Simulation summary

M06-SX gives KP3 (space group I4/mcm) (lattice parameters set to RbP3 values) a calculated band gap of 2.05 eV.

LC-ωPBE gives TaNO (space group I41md) (-3% biaxial strain in the (001) plane) a volume of 12.6 Å³/atom. When unstrained TaNO (P21/c) is measured, the volume is 10.66 Å³/atom (diffraction).

HSE06 hybrid DFT gives quartz (silicon(IV) oxide) (space group P3221) a lattice constant a of 4.977 Å, a lattice constant c of 5.462 Å, a density of 2.554 g/cm³, a mean distance to the nearest neighbour of 1.610 Å, a shortest distance from O to its first shell of neighbours of 1.610 Å and a longest distance from O to its first shell of neighbours of 1.613 Å. When it is measured, a = 4.913, c = 5.405 Å (low quartz (α quartz)) and the density is 2.65 g/cm³ (β-quartz (low-temperature form, trigonal), 293 K).

GGA-PBEsol gives Zr2VFe3 (space group R-3m) (remark: without LO-TO splitting) a highest zone-center phonon of 328 cm-1.

LDA+SOC predicts that NaLiTa2S4 (space group P-3m1) (biaxial ε∥ = -1%, (0001) plane) has a lowest optical phonon at the zone centre (negative if imaginary) of 47.68 cm⁻¹.

GFN1-xTB (tight binding) predicts that Ga2PAs (space group P3m1) (-1% biaxial strain in the (0001) plane) has an energy relative to the unstrained cell of 2.127 meV/atom and a mean in-plane stress, positive in tension of -1.498 GPa.

HSE06 hybrid DFT predicts that VCrB2 (space group Amm2) (at a pressure of 10 GPa) has a calculated band gap of 0.00 eV.

DFT-LDA predicts that Ca2AuSb (space group P4/mmm) has a calculated band gap of 0.00 eV.